Computed values

r²SCAN predicts that Co6Al5CdSi3 (P31m) (far pair) (remark: doubtful) has an interaction energy of the pair (negative for attraction) of -0.017 eV.

HSE gives Ti2WHfO8 (No. 65) (remark: doubtful: it includes the strain energy of another functional's geometry) an energy of formation of -2.85 eV per atom.

r2SCAN+D3(BJ)-ATM predicts that substitutional chlorine on the sulfur site (Cl_S) (site 2 of 3) in SnTaS3Se (No. 156) (1 out of 12) has a substitution energy of 0.14 eV.

r²SCAN predicts that Pd2Ta (No. 139) has a volume of 15.8 Å³ per atom. Measurements on Pd2Ta (Immm) find a volume of 15.36 Å³/atom (diffraction).

r²SCAN predicts that neutral antisite gold on the hafnium sublattice (Au_Hf) in AuHf4S8 (No. 119) (supercell size: 26 atoms) has a density of states within about 0.4 eV of the Fermi level of 0.147 states/eV per atom.

MACE-MPA-0 (machine-learned potential) predicts that PtNaKAs2 (No. 63) has a shear modulus (Hill average) of 8.25 GPa, a Young's modulus (Hill average) of 21.81 GPa, a highest zone-centre vibration of the computed cell of 241.8 cm⁻¹, a Poisson's ratio (Hill average) of 0.322, a longitudinal speed of sound in a polycrystal of 2.437 km/s and a transverse speed of sound in a polycrystal of 1.250 km/s.

HSE gives Cu2Au3 (No. 12) a theoretical band gap of 0.00 eV.

r²SCAN gives Zn5Ag2Ru (No. 12) a lattice constant a of 5.503 Å, a lattice constant b of 5.500 Å and a lattice constant c of 8.142 Å.

r²SCAN gives the (110) surface of Mn2Au3Al (P4mm) (9.5 Å film) (remark: doubtful: the cells may differ in a second way, such as a distortion that only some of them made, so their differences needn't come from the stated change) a distance between the film's outermost nuclei of 7.659 Å and a shortest distance between two atoms of 2.617 Å.

DD-PBE0 predicts that substitutional iridium on the molybdenum site (Ir_Mo) (site 2 of 2) in α-MoNiO4 (1 out of 4) has a theoretical widest gap near the Fermi level of 1.212 eV, a theoretical gap between filled and empty levels of 1.212 eV, a net spin moment of the cell of 9 μB and a largest spin moment on one atom of 1.666 μB. Experimentally, undoped MoNiO4 (C2/m) has a band gap of 2.0 eV.

HLE17 predicts that CrMn2Ga (Fm-3m) (remark: doubtful) has a density of states within about 0.4 eV of the Fermi level of 0.891 states/eV per atom, a spin polarisation near the Fermi level of -47.67 % and a largest spin moment on one atom of 3.394 μB.

r²SCAN gives a (110)-cut slab of Al2Se3 (thickness ~7 Å, Te replacing the outermost Se atoms) a theoretical band gap of 2.32 eV.